Relaxed structures from a DFT study of Si on Al's site in MgAl2O4 (Fd-3m)

They can include metastable forms and reference structures, such as a clean host or a free molecule. Learned potentials proposed many of the starting structures, and made any amorphous part.

A periodic cell (Al23Mg12O48Si, charge +1), relaxed in r2SCAN:
84
Lattice="-8.0847 -4.0424 4.0424 -4.0424 4.0424 8.0847 -4.0424 8.0847 -4.0424" pbc="T T T"
Al -4.054 6.069 -2.017
O -5.948 6.172 -1.913
O -10.011 3.924 -0.099
O -4.142 6.158 -0.123
O -5.941 7.974 -0.111
Al -2.019 2.02 0.002
Al -8.089 4.042 0.007
Al -6.061 6.064 -0.001
O -3.928 1.914 0.106
O -6.181 4.153 0.111
O -7.98 5.97 0.123
Mg -7.058 1.007 1.01
Mg -11.104 5.082 1.021
Mg -7.063 9.102 1.003
O -3.927 0.111 1.907
O -10.241 1.884 1.883
O -2.128 1.911 1.91
O -7.984 4.161 1.928
O -6.174 5.956 1.911
Al -2.021 0.005 2.017
Al -4.04 2.021 2.021
Al -6.06 4.038 2.025
Al -8.068 6.058 2.018
O -8.204 -0.104 2.116
O -5.953 2.131 2.133
O -12.225 3.924 2.114
O -4.155 3.932 2.135
O -9.966 6.202 2.159
O -8.158 8.008 2.227
Mg -5.051 -1.007 3.018
Mg -9.104 3.002 3.021
Mg -5.044 7.068 3.022
O -8.191 -1.899 3.934
O -10.009 -0.104 3.921
O -4.153 2.127 3.936
O -5.957 3.933 3.934
Al -8.083 0 4.042
Al -6.062 2.023 4.04
Al -12.118 4.043 4.035
Al -4.043 4.042 4.045
O -8.158 6.271 3.966
O -9.897 8.009 3.967
Si -8.082 8.084 4.041
O -10.196 4.162 4.141
O -12.001 5.97 4.145
Al -10.107 6.059 4.057
O -6.268 8.162 4.118
O -8.007 9.899 4.12
O -6.156 0.104 4.163
O -7.974 1.899 4.15
Mg -11.115 1.007 5.067
Mg -7.064 5.05 5.061
Mg -11.122 9.102 5.062
O -12.014 4.154 5.944
O -8.007 8.161 5.856
O -7.962 0.104 5.968
O -6.17 1.907 5.955
O -3.932 4.152 5.96
O -10.212 5.957 5.95
Al -6.068 0.016 6.058
Al -8.085 2.022 6.063
Al -10.099 4.038 6.065
Al -12.125 6.064 6.063
Al -6.056 8.069 6.07
O -9.992 2.132 6.172
O -8.191 3.933 6.167
O -14.037 6.171 6.176
O -5.953 6.178 6.172
O -12.237 7.975 6.183
Mg -9.107 -1.007 7.074
Mg -5.059 3.034 7.066
Mg -9.102 7.068 7.081
O -8.189 2.128 7.972
O -9.991 3.931 7.97
O -12.248 6.157 7.982
Al -10.104 2.021 8.085
Al -8.08 4.042 8.082
Al -14.142 6.069 8.07
O -10.217 0.111 8.198
O -12.019 1.914 8.197
O -6.166 4.151 8.193
O -10.215 1.911 9.998
Al -10.109 0.005 10.104
Al -12.123 2.02 10.106

A periodic cell (Al23Mg12O48Si, charge -1), relaxed in r2SCAN with forces of up to 0.24 eV/Å left:
84
Lattice="-8.0847 -4.0424 4.0424 -4.0424 4.0424 8.0847 -4.0424 8.0847 -4.0424" pbc="T T T"
Al -4.001 6.1 -1.934
O -5.956 6.188 -1.925
O -3.813 4.314 -1.776
O -10.001 3.946 -0.149
Al -8.048 4.059 -0.082
O -6.015 8.001 -0.121
Al -2.019 2.037 -0.008
Al -6.085 6.08 -0.006
O -4.223 6.246 -0.036
O -3.935 1.912 0.097
O -6.141 4.191 0.052
O -7.991 5.962 0.075
Mg -7.141 1.024 0.987
Mg -11.139 5.016 0.989
Mg -7.101 9.111 1.023
O -7.941 4.065 1.747
O -3.95 0.112 1.892
O -2.148 1.911 1.902
O -6.216 5.955 1.912
Al -2.044 0.002 2.007
Al -4.057 2.026 2.003
O -10.178 2.067 1.957
Al -6.07 4.038 1.976
Al -8.134 5.963 1.993
Al -10.062 0.078 2.062
O -5.956 2.126 2.111
O -12.278 3.945 2.126
O -4.16 3.939 2.108
O -10.072 6.191 2.058
O -8.229 7.943 2.113
O -8.131 -0.106 2.207
Mg -5.079 -0.996 3.013
Mg -9.028 3.22 3.101
Mg -5.1 7.086 3.058
O -8.419 5.486 3.711
O -8.194 -1.93 3.94
O -4.162 2.14 3.922
O -5.956 3.944 3.918
O -9.992 7.94 3.907
O -9.932 -0.102 3.992
Al -6.074 2.045 4.034
Al -4.063 4.056 4.026
Al -10.136 5.959 3.993
Si -8.101 8.058 4.019
Al -8.07 0.011 4.063
Al -12.207 4.054 4.079
O -12.051 5.962 4.137
O -6.168 0.134 4.153
O -7.968 1.946 4.164
O -10.381 4.062 4.188
O -7.961 9.894 4.158
Mg -11.139 1.028 4.999
Mg -7.106 5.127 5.021
Mg -11.1 9.109 5.024
O -10.214 5.954 5.911
Al -6.086 -0.01 6.039
O -7.975 0.133 5.965
O -6.165 1.914 5.966
O -12.076 4.188 5.985
O -3.946 4.151 5.951
Al -12.132 6.08 6.042
Al -8.093 2.047 6.058
Al -10.152 4.038 6.06
O -12.248 8.003 6.109
O -10.016 2.127 6.177
O -8.21 3.945 6.174
O -14.05 6.187 6.171
O -5.949 6.206 6.179
Mg -9.075 7.083 7.034
Mg -9.116 -0.998 7.051
Mg -5.039 3.021 7.089
O -12.154 6.257 7.901
O -8.206 2.14 7.969
O -10.021 3.939 7.971
Al -10.126 2.026 8.075
Al -8.103 4.056 8.067
Al -14.054 6.104 8.129
O -10.237 0.111 8.178
O -12.032 1.911 8.194
O -6.179 4.151 8.182
O -13.853 4.33 8.33
O -10.227 1.91 9.982
Al -10.12 0.002 10.084
Al -12.137 2.037 10.112

A periodic cell (Al23Mg12O48Si, charge -1), relaxed in r2SCAN with forces of up to 0.19 eV/Å left:
84
Lattice="-8.0847 -4.0424 4.0424 -4.0424 4.0424 8.0847 -4.0424 8.0847 -4.0424" pbc="T T T"
Al -4.005 6.111 -1.942
O -5.959 6.183 -1.937
O -3.806 4.321 -1.829
O -10.012 3.943 -0.153
Al -8.047 4.038 -0.091
O -4.229 6.229 -0.05
O -6.019 7.987 -0.129
Al -2.018 2.04 -0.014
O -6.134 4.17 0.028
Al -6.091 6.063 -0.02
O -3.931 1.919 0.09
O -7.989 5.947 0.067
Mg -7.101 1.048 0.991
Mg -11.148 5.029 0.977
Mg -7.107 9.094 1.023
O -7.923 4.033 1.716
O -3.946 0.117 1.887
O -2.14 1.914 1.897
O -10.164 2.054 1.942
O -6.215 5.937 1.903
Al -2.044 -0.001 1.999
Al -4.044 2.031 2.003
Al -6.064 4.03 1.967
Al -8.139 5.953 1.988
O -10.065 6.185 2.037
Al -10.119 8.07 2.024
Al -10.054 0.094 2.085
O -5.936 2.128 2.113
O -12.277 3.941 2.113
O -4.151 3.943 2.106
O -8.156 -0.084 2.161
O -8.196 7.926 2.15
Mg -5.07 -0.996 3.016
Mg -5.109 7.067 3.049
Mg -9.018 3.263 3.108
O -8.45 5.37 3.671
O -8.193 -1.909 3.92
O -4.152 2.142 3.924
O -5.951 3.948 3.917
O -10.082 7.907 3.89
O -9.938 -0.089 3.979
Al -6.066 2.048 4.037
Al -4.063 4.056 4.025
Al -10.134 5.978 3.992
Al -8.064 0.026 4.053
O -6.163 0.138 4.149
Al -12.217 4.045 4.08
O -12.072 5.938 4.136
Si -7.969 8.034 4.098
O -7.964 1.953 4.153
O -10.407 4.043 4.199
O -5.984 8.331 4.231
O -7.973 9.877 4.163
Mg -11.134 1.039 5.008
Mg -7.125 5.145 5.003
Mg -11.106 9.094 5.018
O -7.985 0.137 5.942
O -10.228 5.941 5.915
O -6.161 1.909 5.962
O -12.096 4.175 5.996
O -3.95 4.154 5.951
Al -12.148 6.064 6.032
Al -8.09 2.045 6.054
Al -10.158 4.035 6.057
O -12.257 7.986 6.116
O -10.015 2.13 6.181
O -8.209 3.946 6.171
O -14.068 6.188 6.167
O -5.95 6.215 6.173
Mg -9.061 7.078 6.997
Mg -9.105 -0.992 7.053
Mg -5.041 3.01 7.086
O -12.198 6.209 7.901
O -8.204 2.144 7.97
O -10.018 3.943 7.971
Al -10.119 2.031 8.074
Al -8.098 4.057 8.059
Al -14.082 6.115 8.116
O -10.237 0.118 8.179
O -12.034 1.92 8.193
O -6.171 4.156 8.175
O -10.228 1.919 9.98
Al -10.126 0.004 10.08
Al -12.14 2.038 10.102

A periodic cell (Al23Mg12O48Si, charge -1), relaxed in r2SCAN with forces of up to 0.22 eV/Å left:
84
Lattice="-8.0847 -4.0424 4.0424 -4.0424 4.0424 8.0847 -4.0424 8.0847 -4.0424" pbc="T T T"
Al -6.071 8.087 -1.998
Al -3.996 6.086 -1.945
O -5.932 6.186 -1.9
O -9.968 3.955 -0.112
O -5.969 7.996 -0.087
Al -2.021 2.027 0.035
Al -8.028 4.099 -0.044
Al -6.056 6.085 0.03
O -4.176 6.207 -0.046
O -3.932 1.911 0.133
O -6.119 4.206 0.098
O -7.966 5.969 0.095
Mg -7.239 0.974 0.991
Mg -11.112 5.01 1.036
Mg -7.074 9.112 1.044
O -7.954 4.119 1.835
O -3.941 0.109 1.933
O -2.151 1.908 1.943
O -6.185 5.961 1.937
O -10.195 2.041 2.013
Al -4.07 2.017 2.041
Al -6.071 4.035 2.016
Al -8.102 6.016 2.027
O -8.266 7.939 2.015
Al -10.103 8.073 2.021
Al -10.012 0.062 2.085
O -5.981 2.114 2.134
O -4.164 3.927 2.148
O -10.056 6.18 2.127
O -12.257 3.944 2.162
O -8.081 -0.151 2.321
Mg -5.078 -0.988 3.054
Mg -9.03 3.141 3.115
Mg -5.134 7.12 3.121
O -8.343 5.723 3.825
O -8.207 -1.957 4.011
O -9.966 -0.104 4.013
O -4.163 2.133 3.954
O -5.959 3.927 3.952
Al -10.107 5.976 4.037
O -9.853 7.962 3.971
Si -8.011 8.084 4.011
Al -8.071 -0.014 4.13
Al -6.075 2.024 4.061
Al -12.158 4.044 4.096
Al -4.059 4.05 4.064
O -6.183 0.124 4.195
O -7.972 1.928 4.218
O -10.307 4.084 4.207
O -12.013 5.97 4.169
O -7.905 9.956 4.177
Mg -11.064 9.108 5.043
Mg -11.13 1.026 5.076
Mg -7.069 5.082 5.079
O -10.191 5.953 5.945
O -7.96 0.121 6.029
O -6.164 1.915 6.006
O -3.933 4.144 5.987
O -12.045 4.173 5.997
Al -8.081 2.042 6.107
Al -10.133 4.036 6.1
Al -12.1 6.09 6.074
O -12.229 8.02 6.12
Al -14.139 8.085 6.075
O -7.888 8.275 6.116
O -10 2.124 6.218
O -8.201 3.941 6.214
O -14.013 6.18 6.209
O -5.935 6.201 6.213
Mg -9.112 -1.016 7.095
Mg -5.029 3.026 7.122
Mg -9.078 7.081 7.082
O -12.087 6.336 7.918
O -8.196 2.134 8.009
O -10.018 3.935 8.011
Al -10.125 2.024 8.116
Al -8.105 4.049 8.113
O -10.232 0.103 8.212
O -12.031 1.902 8.231
O -6.18 4.146 8.219
Al -14.002 6.11 8.166
O -13.501 4.414 8.466
O -10.212 1.899 10.021
Al -12.114 2.023 10.166

A periodic cell (Al51Mg26O104Si, charge +1), relaxed in r2SCAN:
182
Lattice="12.1271 4.0424 0 4.0424 0 12.1271 0 -12.1271 4.0424" pbc="T T T"
Mg 9.104 1.008 1.007
O 1.911 -2.137 1.909
O 10 -2.131 1.911
O 4.148 0.125 1.931
O 12.238 0.102 1.907
Al 2.021 -4.047 2.02
Al 8.085 -2.021 2.02
Al 6.069 -0.004 2.023
Al 12.129 2.018 2.017
O 3.932 -4.156 2.13
O 6.17 -1.91 2.13
O 7.976 -0.108 2.13
O 10.221 2.133 2.131
Mg 7.074 -5.055 3.026
Mg 3.033 -1.025 3.031
Mg 11.12 -1.014 3.038
O 6.169 -8.196 3.933
O 3.933 -5.959 3.934
O 12.024 -5.951 3.943
O 2.131 -4.155 3.935
O 10.219 -4.153 3.943
O 7.974 -1.911 3.932
O 6.172 -0.108 3.931
O 12.026 2.135 3.929
Al 8.085 -8.085 4.041
Al 2.024 -6.06 4.041
Al 10.106 -6.064 4.045
Al 4.043 -4.045 4.04
Al 12.129 -4.045 4.049
Al 6.064 -2.025 4.042
Al 8.089 -0.001 4.041
Al 10.112 2.022 4.042
O 1.933 0.126 4.147
O 4.148 -10.196 4.17
O 1.931 -7.979 4.169
O 9.996 -7.973 4.155
O 8.191 -6.173 4.155
O 5.955 -3.938 4.154
O 4.153 -2.136 4.154
O 12.243 -2.14 4.16
O 9.999 0.112 4.153
O 8.196 1.915 4.152
Mg 5.062 -7.068 5.048
Mg 1.026 -11.102 5.068
Mg 9.088 -3.034 5.056
Mg 5.061 1.005 5.059
Mg 13.138 1.01 5.054
O 5.948 -10.211 5.959
O 8.191 -7.975 5.957
O 1.917 -6.179 5.961
O 9.993 -6.174 5.958
O 4.152 -3.937 5.956
O 12.253 -3.936 5.975
O 5.954 -2.134 5.956
O 8.193 0.112 5.952
O 9.997 1.915 5.954
Al 4.058 -10.111 6.06
Al 2.018 -8.07 6.06
Al 10.109 -8.085 6.062
Al 8.085 -6.066 6.061
Al 6.061 -4.04 6.061
Al 4.043 -2.021 6.064
Al 12.123 -2.018 6.068
Al 2.024 -0.002 6.067
Al 10.106 0 6.064
Al 8.09 2.017 6.059
O 2.159 -9.968 6.201
O 12.027 -8.19 6.173
O 6.167 -5.959 6.181
O 7.969 -4.158 6.185
O 2.131 -1.909 6.171
O 10.215 -1.915 6.173
O 3.933 -0.105 6.171
O 12.019 -0.112 6.175
O 3.968 -8.16 6.275
Mg 7.08 -9.105 7.066
Mg 11.105 -5.051 7.076
Mg 3.024 -5.047 7.069
Mg 7.074 -1.01 7.073
O 3.968 -9.895 8.01
O 2.232 -8.16 8.01
O 10.225 -8.191 7.973
O 7.958 -5.973 7.981
O 6.151 -4.168 7.981
O 3.932 -1.906 7.973
O 12.017 -1.915 7.976
O 10.213 -0.111 7.974
Al 2.018 -10.11 8.099
Si 4.043 -8.084 8.085
Al 12.133 -8.083 8.08
Al 6.068 -6.06 8.071
Al 8.078 -4.043 8.091
Al 10.099 -2.022 8.085
Al 4.042 0.003 8.087
Al 12.123 0.001 8.087
Al 14.148 2.025 8.085
O 5.854 -8.01 8.159
O 4.117 -6.274 8.16
O 12.254 -6.154 8.189
O 9.986 -3.936 8.197
O 8.186 -2.134 8.198
O 5.954 0.113 8.193
O 14.041 0.109 8.196
O 12.239 1.911 8.195
Mg 9.106 -7.076 9.094
Mg 5.053 -3.017 9.097
Mg 13.133 -3.023 9.103
Mg 9.093 1.015 9.089
O 4.117 -8.01 9.895
O 12.244 -7.969 9.985
O 5.926 -6.202 9.969
O 14.045 -6.168 9.989
O 8.185 -3.937 9.997
O 9.992 -2.133 9.996
O 4.153 0.114 9.997
O 12.237 0.108 9.997
O 14.042 1.911 9.997
Al 6.067 -8.1 10.109
Al 4.028 -6.059 10.109
Al 12.126 -6.06 10.109
Al 10.102 -4.041 10.107
Al 8.084 -2.017 10.11
Al 6.064 0.005 10.108
Al 14.144 0.004 10.105
Al 12.127 2.022 10.106
O 6.168 -9.99 10.209
O 7.959 -8.191 10.194
O 10.219 -5.953 10.211
O 3.938 -4.168 10.197
O 12.021 -4.152 10.213
O 6.174 -1.905 10.22
O 14.264 -1.916 10.21
O 7.974 -0.101 10.22
O 10.213 2.131 10.216
Mg 3.023 -9.101 11.122
Mg 11.125 -9.093 11.113
Mg 7.059 -5.067 11.102
Mg 11.109 -1.008 11.12
Mg 15.16 3.036 11.119
O 7.969 -9.987 12.009
O 6.154 -8.191 12
O 14.257 -8.189 12.016
O 3.937 -5.973 12
O 12.021 -5.953 12.014
O 10.216 -4.154 12.015
O 7.974 -1.907 12.023
O 6.175 -0.102 12.024
O 14.268 -0.116 12.012
O 12.017 2.13 12.02
Al 6.062 -10.109 12.128
Al 8.084 -8.082 12.12
Al 10.106 -6.063 12.124
Al 4.046 -4.045 12.125
Al 12.127 -4.041 12.128
Al 6.064 -2.021 12.128
Al 14.144 -2.023 12.131
Al 8.082 0.003 12.13
Al 10.111 2.023 12.123
O 4.153 -10.21 12.236
O 9.993 -7.974 12.227
O 8.188 -6.175 12.227
O 5.952 -3.94 12.231
O 14.043 -3.931 12.237
O 4.154 -2.135 12.232
O 12.238 -2.13 12.235
O 9.987 0.116 12.243
Mg 5.051 -7.075 13.146
Mg 13.138 -7.072 13.143
Mg 9.095 -3.036 13.136
O 5.954 -10.211 14.036
O 8.19 -7.974 14.028
O 9.993 -6.176 14.033
O 12.24 -3.932 14.038
Al 10.104 -8.086 14.142
Al 8.084 -6.064 14.144
Al 4.043 -10.105 14.153
Al 14.15 -4.04 14.155
O 3.938 -8.195 14.269
O 12.015 -8.195 14.259
O 6.173 -5.958 14.261
O 14.262 -5.951 14.263
Mg 7.077 -9.094 15.15

A periodic cell (Al51Mg26O104Si, charge -1), relaxed in r2SCAN with forces of up to 0.11 eV/Å left:
182
Lattice="12.1271 4.0424 0 4.0424 0 12.1271 0 -12.1271 4.0424" pbc="T T T"
Al 6.071 2.02 0.002
Mg 9.086 1.019 1.017
O 4.199 -0.013 1.756
O 1.935 -2.08 1.942
O 9.996 -2.123 1.923
O 12.247 0.154 1.939
Al 2.033 -4.004 2.04
Al 8.092 -2.019 2.031
Al 6.072 -0.016 2.001
Al 12.137 2.046 2.046
O 3.941 -4.138 2.144
O 6.195 -1.92 2.134
O 7.979 -0.111 2.133
O 10.202 2.135 2.131
Mg 7.08 -5.031 3.043
Mg 11.127 -0.995 3.026
Mg 3.081 -0.861 3.087
O 6.181 -8.192 3.948
O 3.938 -5.944 3.946
O 12.008 -5.949 3.913
O 2.135 -4.144 3.944
O 10.217 -4.145 3.921
O 7.976 -1.909 3.939
O 6.178 -0.106 3.936
O 11.963 2.114 3.948
Al 8.091 -8.078 4.049
Al 2.025 -6.056 4.033
Al 10.106 -6.059 4.032
Al 12.123 -4.033 4.021
Al 10.08 2.009 4.042
O 4.16 -10.234 4.127
O 1.902 -7.965 4.124
O 10 -7.97 4.146
O 8.198 -6.164 4.15
Al 4.042 -4.023 4.052
O 12.242 -2.119 4.148
Al 6.06 -2.004 4.051
Al 8.074 0 4.052
O 5.949 -3.921 4.159
O 4.149 -2.115 4.162
O 1.747 -0.012 4.201
O 9.989 0.098 4.154
O 8.19 1.899 4.162
Mg 0.968 -11.155 5.011
Mg 9.113 -3.013 5.045
Mg 13.142 1.036 5.046
Mg 5.022 1.087 5.025
Mg 5.057 -7.076 5.069
O 8.193 -7.969 5.946
O 10.005 -6.168 5.937
O 12.221 -3.924 5.935
Al 3.999 -10.225 6.033
O 5.936 -10.233 5.956
Al 1.989 -8.119 6.019
O 1.923 -6.191 5.952
O 4.154 -3.932 5.967
O 5.953 -2.126 5.962
O 8.205 0.106 5.963
O 10 1.899 5.962
O 2.051 -9.997 6.094
Al 10.091 -8.086 6.063
Al 8.099 -6.047 6.062
O 7.977 -4.122 6.147
Al 6.068 -4.036 6.066
Al 4.045 -2.005 6.07
Al 12.14 -2.015 6.058
Al 10.116 0.002 6.062
Al 14.121 4.028 6.074
O 3.896 -8.236 6.154
O 11.987 -8.191 6.184
O 6.188 -5.95 6.188
O 2.131 -1.921 6.197
O 10.234 -1.903 6.173
O 3.929 -0.102 6.183
O 12.037 -0.106 6.17
Mg 7.062 -9.092 7.092
Mg 3.053 -5.08 7.083
Mg 11.117 -5.056 7.068
Mg 7.071 -0.997 7.072
O 3.704 -10.702 7.751
O 2.139 -8.237 7.941
Al 1.988 -10.229 8.041
O 10.176 -8.198 7.983
Si 4.013 -8.124 8.045
O 8.07 -5.855 7.95
O 6.182 -4.144 7.969
O 3.939 -1.909 7.984
O 12.051 -1.91 7.973
O 10.244 -0.11 7.975
Al 12.054 -8.107 8.123
Al 6.164 -6.047 8.129
Al 8.118 -4.007 8.061
Al 10.134 -2.011 8.082
Al 4.043 0.007 8.078
Al 12.152 0.001 8.079
Al 14.161 2.02 8.092
O 4.16 -6.307 8.193
O 12.212 -6.185 8.2
O 10.031 -3.901 8.184
O 8.211 -2.116 8.179
O 5.953 0.111 8.198
O 14.064 0.1 8.198
O 12.248 1.907 8.199
O 6.385 -7.82 8.326
Mg 9.041 -7.075 9.099
Mg 5.062 -3.033 9.098
Mg 13.169 -3.04 9.097
Mg 9.127 0.999 9.104
O 12.188 -7.961 10.048
O 14.037 -6.188 9.978
O 5.986 -6.054 10.028
O 8.215 -3.916 9.978
O 10.014 -2.121 9.985
O 4.148 0.109 9.995
O 12.255 0.11 9.989
O 14.045 1.912 9.996
Al 8.092 -10.101 10.13
Al 6.107 -8.042 10.146
Al 12.118 -6.063 10.109
Al 10.117 -4.035 10.099
Al 8.091 -2.026 10.086
Al 6.06 -0.006 10.096
Al 14.161 0 10.112
Al 12.137 2.024 10.11
O 6.192 -9.98 10.238
Al 4.095 -6.047 10.2
O 10.205 -5.942 10.218
O 3.938 -4.142 10.224
O 12.029 -4.145 10.213
O 6.177 -1.913 10.207
O 14.283 -1.909 10.231
O 7.985 -0.12 10.19
O 10.232 2.141 10.216
O 8.048 -8.202 10.312
O 4.272 -7.831 10.38
Mg 3.047 -9.092 11.106
Mg 11.094 -9.105 11.144
Mg 11.148 -1.02 11.101
Mg 15.159 3.032 11.115
Mg 7.118 -4.996 11.159
O 7.998 -10.024 12.048
O 14.253 -8.196 12.026
O 12.02 -5.935 12.022
O 10.222 -4.134 12.018
O 7.99 -1.937 11.971
O 6.182 -0.113 11.993
O 14.25 -0.081 12.018
O 12.026 2.141 12.019
Al 6.079 -10.097 12.137
O 6.254 -8.198 12.09
Al 10.113 -6.05 12.137
O 3.927 -5.857 12.106
Al 12.135 -4.031 12.129
Al 6.083 -2.002 12.144
Al 14.162 -2.005 12.143
Al 8.119 -0.028 12.067
O 4.155 -10.219 12.242
Al 8.119 -8.093 12.172
Al 4.042 -3.999 12.158
O 14.04 -3.924 12.238
O 12.251 -2.124 12.242
O 10.047 0.12 12.193
O 10.021 -7.962 12.278
O 8.216 -6.155 12.265
O 5.964 -3.895 12.263
O 4.161 -2.104 12.251
Mg 5.058 -7.071 13.107
Mg 13.133 -7.068 13.134
Mg 9.096 -3.012 13.146
O 5.953 -10.224 14.047
O 12.244 -3.926 14.041
Al 4.042 -10.104 14.137
O 8.221 -7.964 14.075
O 10.011 -6.156 14.058
Al 14.153 -4.038 14.138
O 3.934 -8.187 14.245
Al 10.122 -8.069 14.171
Al 8.094 -6.051 14.163
O 14.255 -5.948 14.25
O 12.03 -8.188 14.269
O 6.178 -5.935 14.256
Mg 7.076 -9.098 15.154

A periodic cell (Al23Mg12O48Si, charge +1), relaxed in HSE06:
84
Lattice="-8.0847 -4.0424 4.0424 -4.0424 4.0424 8.0847 -4.0424 8.0847 -4.0424" pbc="T T T"
Al -4.054 6.07 -2.02
O -5.946 6.172 -1.91
O -10.009 3.922 -0.101
O -4.145 6.158 -0.127
O -5.942 7.974 -0.112
Al -2.02 2.018 0.003
Al -8.089 4.043 0.006
Al -6.062 6.064 0.001
O -3.928 1.914 0.106
O -6.181 4.154 0.111
O -7.979 5.969 0.125
Mg -7.06 1.007 1.01
Mg -11.105 5.081 1.02
Mg -7.063 9.102 1.005
O -3.926 0.111 1.907
O -10.242 1.881 1.884
O -2.128 1.911 1.909
O -7.981 4.163 1.927
O -6.178 5.954 1.912
Al -2.021 0.005 2.016
Al -4.04 2.021 2.021
Al -6.058 4.037 2.025
Al -8.07 6.059 2.017
O -8.205 -0.106 2.116
O -5.953 2.131 2.132
O -12.226 3.923 2.116
O -4.154 3.931 2.134
O -9.966 6.203 2.159
O -8.158 8.009 2.237
Mg -5.051 -1.007 3.019
Mg -9.103 3.005 3.022
Mg -5.045 7.067 3.022
O -8.193 -1.898 3.932
O -10.009 -0.106 3.919
O -4.153 2.129 3.936
O -5.957 3.934 3.933
Al -8.082 0 4.042
Al -6.061 2.024 4.038
Al -12.119 4.042 4.036
Al -4.043 4.043 4.044
O -8.159 6.279 3.965
O -9.889 8.008 3.966
Si -8.083 8.085 4.043
O -10.198 4.163 4.144
O -12 5.969 4.146
Al -10.108 6.058 4.055
O -6.276 8.161 4.117
O -8.006 9.891 4.118
O -6.157 0.107 4.165
O -7.973 1.898 4.152
Mg -11.115 1.007 5.065
Mg -7.064 5.053 5.061
Mg -11.119 9.102 5.062
O -8.006 8.161 5.85
O -12.013 4.153 5.943
O -10.214 5.954 5.947
O -7.96 0.107 5.968
O -6.171 1.905 5.953
O -3.931 4.151 5.958
Al -6.068 0.016 6.057
Al -8.086 2.025 6.065
Al -10.1 4.036 6.067
Al -12.125 6.063 6.063
Al -6.055 8.068 6.069
O -9.992 2.131 6.172
O -8.192 3.934 6.168
O -14.037 6.173 6.18
O -5.952 6.179 6.173
O -12.236 7.973 6.183
Mg -9.106 -1.007 7.074
Mg -5.06 3.033 7.065
Mg -9.103 7.067 7.079
O -8.189 2.128 7.973
O -9.99 3.931 7.971
O -12.251 6.158 7.98
Al -10.104 2.021 8.084
Al -8.08 4.042 8.082
Al -14.143 6.069 8.072
O -10.218 0.111 8.199
O -12.018 1.914 8.197
O -6.166 4.151 8.193
O -10.216 1.911 9.996
Al -10.108 0.006 10.103
Al -12.122 2.018 10.105

A periodic cell (Al23Mg12O48Si, charge -1), relaxed in HSE06 with forces of up to 0.26 eV/Å left:
84
Lattice="-8.0847 -4.0424 4.0424 -4.0424 4.0424 8.0847 -4.0424 8.0847 -4.0424" pbc="T T T"
Al -3.998 6.095 -1.933
O -5.954 6.188 -1.923
O -3.814 4.312 -1.777
O -10 3.938 -0.15
Al -8.045 4.061 -0.082
O -6.014 8 -0.121
Al -2.02 2.036 -0.008
Al -6.087 6.08 -0.003
O -4.226 6.25 -0.036
O -3.935 1.91 0.099
O -6.139 4.192 0.055
O -7.992 5.963 0.077
Mg -7.143 1.024 0.987
Mg -11.141 5.014 0.987
Mg -7.101 9.112 1.024
O -7.937 4.069 1.746
O -3.95 0.113 1.892
O -2.149 1.91 1.902
O -6.218 5.953 1.917
Al -2.044 0.001 2.006
Al -4.057 2.026 2.005
O -10.177 2.071 1.957
Al -6.067 4.037 1.976
Al -8.133 5.967 1.992
Al -10.067 0.081 2.059
O -5.955 2.127 2.111
O -12.278 3.938 2.127
O -4.158 3.939 2.109
O -10.072 6.189 2.059
O -8.234 7.951 2.125
O -8.136 -0.107 2.206
Mg -5.08 -0.995 3.014
Mg -9.026 3.226 3.102
Mg -5.097 7.086 3.059
O -8.42 5.488 3.711
O -8.197 -1.93 3.937
O -4.162 2.14 3.922
O -5.956 3.943 3.917
O -9.979 7.95 3.904
O -9.933 -0.104 3.988
Al -6.072 2.046 4.034
Al -4.063 4.054 4.027
Al -10.136 5.963 3.994
Si -8.102 8.055 4.017
Al -8.073 0.011 4.059
Al -12.208 4.056 4.081
O -12.049 5.963 4.135
O -7.972 9.877 4.15
O -6.173 0.135 4.152
O -7.967 1.947 4.165
O -10.382 4.066 4.192
Mg -11.139 1.028 4.997
Mg -7.106 5.128 5.022
Mg -11.101 9.111 5.025
O -3.945 4.15 5.95
O -10.21 5.952 5.909
Al -6.09 -0.011 6.035
O -7.976 0.135 5.96
O -6.166 1.912 5.964
O -12.073 4.19 5.987
Al -12.13 6.08 6.04
Al -8.093 2.047 6.059
Al -10.152 4.037 6.063
O -12.249 8.002 6.11
O -10.015 2.128 6.177
O -8.212 3.944 6.174
O -14.047 6.187 6.173
O -5.948 6.208 6.18
Mg -9.115 -0.997 7.05
Mg -9.073 7.084 7.037
Mg -5.042 3.023 7.085
O -12.156 6.26 7.899
O -8.205 2.14 7.968
O -10.02 3.939 7.972
Al -10.124 2.027 8.074
Al -8.102 4.054 8.067
Al -14.055 6.096 8.132
O -10.237 0.113 8.179
O -12.03 1.909 8.195
O -6.179 4.151 8.183
O -13.856 4.326 8.33
O -10.227 1.909 9.98
Al -10.121 0.001 10.084
Al -12.136 2.035 10.112
